Computed values

ordered WS$_{0.25}$Se$_{1.75}$ in Cm, No. 8, +3% uniaxial strain along [100]
functional: PBE0@PBE
calculated band gap: 2.07 eV

wurtzite ZnS in P63mc, -3.6% biaxial strain in the (11-20) plane
functional: r²SCAN
calculated band gap: 2.71 eV
expt.: unstrained ZnS (2H, P63mc): band gap 3.91 eV (2 K, gap at Gamma)

zinc monoxide in F$\bar{4}$3m, No. 216
functional: HSE06@PBE
calculated band gap: 2.40 eV
expt.: band gap 3.27 eV (zinc blende)

WSSe in P3m1, No. 156
functional: GFN1-xTB (tight binding)
calculated band gap: 1.16 eV
expt.: WSSe (P3m1): optical gap 1.89 eV (film, 1 layer, 4 K, reflectance contrast and photoluminescence)

Bi$_{6}$Se$_{2}$Te$_{7}$ in C2/m, No. 12
functional: rSCAN
calculated band gap: 0.73 eV

GaY$_{3}$N$_{4}$ in P$\bar{4}$3m, No. 215
functional: GW (G0W0 from PBEsol)
calculated band gap: 1.16 eV

MgAl$_{2}$SiO$_{6}$ in P$\bar{6}$m2, No. 187, at 3 GPa
functional: PBE+rVV10L
calculated band gap: 1.56 eV

HfTi$_{2}$W$_{3}$N$_{6}$ in P3m1, No. 156, +1% biaxial strain in the (0001) plane
functional: PBE
calculated band gap: 0.00 eV

HfNb$_{4}$N$_{5}$ in I4/m, No. 87
functional: WC
calculated band gap: 0.00 eV

ordered Cd$_{0.75}$Zn$_{0.25}$S$_{0.75}$Se$_{0.25}$ in R3m, No. 160, +2.4% biaxial strain in the (10-10) plane
functional: PBEsol
calculated band gap: 0.82 eV

Zr$_{5}$Bi$_{3}$As in P6$_{3}$/mcm, No. 193
functional: LAK
calculated band gap: 0.00 eV

LiBeP in P4/nmm, No. 129, +1.5% biaxial strain in the (001) plane
functional: HSE06
calculated band gap: 1.83 eV